* hexagonal MoO3 (P6_3): r²SCAN-L cell volume per atom 12.2 Å3/atom [experiment: MoO3 (Pnma): volume 12.69 Å³/atom (diffraction)]